{"compound": "Ba2Be2TiO6", "space_group": "R-3m", "method": "r2SCAN", "magnetic moment [μB/atom]": 0.00}
{"compound": "Mg8GeSb", "space_group": "P4mm", "system": "(101)-oriented surface", "method": "r2SCAN+rVV10", "surface formation energy [J/m^2]": 0.77}
{"compound": "LiZnTiWO6", "space_group": "R3", "method": "r2SCAN+rVV10", "heat of formation [eV per atom]": -2.47}
{"compound": "Sr3Cu26O16", "space_group": "R32", "method": "r2SCAN+U", "magnetic moment [μB/atom]": 0.00}
{"compound": "Li2Te", "space_group": "P63/mmc", "method": "HSE06+D3", "cell volume per atom [Å³/atom]": 20.7, "lab value": "Li2Te (Fm-3m): volume 22.93 Å³/atom (diffraction)"}
{"compound": "DyAlB4", "space_group": "Pbam", "method": "phonons alone in r2SCAN, at 300 K", "r2SCAN electron mean free path at 300 K [nm]": 22.7}
{"compound": "AlWO4", "space_group": "C2/m", "system": "temperature: 300", "method": "r2SCAN", "lattice thermal conductivity along the c axis at 300 K (BTE, r2SCAN) [W/(m K)]": 27.62}
{"compound": "W5Mo", "space_group": "Cmmm", "system": "(100)-oriented surface", "method": "r2SCAN+rVV10", "surface formation energy [J/m^2]": 3.84}
{"compound": "AgCd2AlS4", "space_group": "I-42m", "method": "r2SCAN", "B_0 [GPa]": 64}
{"compound": "SbAs", "space_group": "P2_13", "method": "r2SCAN+rVV10", "ρ_calc [g/cc]": 5.80, "E_coh [eV per atom]": 2.89, "lab value": "SbAs (hexagonal, R-3m): density 6 g/cm³ (298 K)"}
{"compound": "Nb5TcNi2B6", "space_group": "Cm", "method": "r2SCAN", "modulus of rigidity [GPa]": 189, "Young's modulus [GPa]": 463}
{"compound": "ordered Mg0.375Cd0.625Se2", "space_group": "R-3", "system": "temperature: 600, phases: crystal", "method": "r2SCAN+rVV10", "AIMD crystal volume at 600 K [Å³/atom]": 24.24}
{"compound": "K4ZnMnV4O14", "space_group": "P-4", "method": "r2SCAN+U", "heat of formation [eV per atom]": -2.36}
{"compound": "L12 TaCo3", "space_group": "Pm-3m", "system": "double counting: fixed, bands: r2scan, kelvin: 600", "method": "r2SCAN+DMFT at 600 K with a fixed double counting, paramagnetic, with an assumed rate for phonons", "remark": "with mostly assumed scattering", "ρ_DMFT(600 K) [μΩ-cm]": 35, "Seebeck coefficient S at T = 600 K from dynamical mean-field theory [uV/K]": 12}
{"compound": "MoRuSi", "space_group": "Pnma", "method": "r2SCAN", "magnetic moment [μB/atom]": 0.00}
{"compound": "Cs2(NO3)Br", "space_group": "Imm2", "method": "rev-vdW-DF2", "ρ_calc [g/cc]": 3.92, "decomposition energy ΔE_d (compound minus competing phases) [meV per atom]": 24}
{"compound": "Cs2SiTe3", "space_group": "C2/m", "method": "r2SCAN+rVV10", "heat of formation [eV per atom]": -0.84}
{"compound": "Rh2Ir", "space_group": "P63/mmc", "method": "r2SCAN", "modulus of rigidity [GPa]": 171, "Young's modulus [GPa]": 434}
{"compound": "calcite-type AlBO3", "method": "r2SCAN", "r2SCAN full-QHA average linear CTE at 300 K [10⁻⁶/K]": 5.4, "fraction of the positive contribution to thermal expansion canceled by modes with negative Grüneisen parameters at 300 K (r2SCAN) [%]": 0.00}
{"compound": "ZnBe2N2", "space_group": "Cmc2_1", "method": "r2SCAN", "cell volume per atom [Å³/atom]": 11.9}
{"compound": "CsSnTeF", "space_group": "P4mm", "method": "r2SCAN+rVV10", "cell volume per atom [Å³/atom]": 35.8}
{"compound": "Hf2CO2", "space_group": "P-3m1", "method": "r2SCAN", "cell volume per atom [Å³/atom]": 11.7}
{"compound": "MoCoP", "space_group": "Pnma", "method": "r2SCAN", "remark": "the magnetic order is undecided", "magnetic moment [μB/atom]": 0.05}
{"compound": "NaTa3N5", "space_group": "Cmcm", "system": "(010)-oriented surface", "method": "r2SCAN", "work function [eV]": 2.04}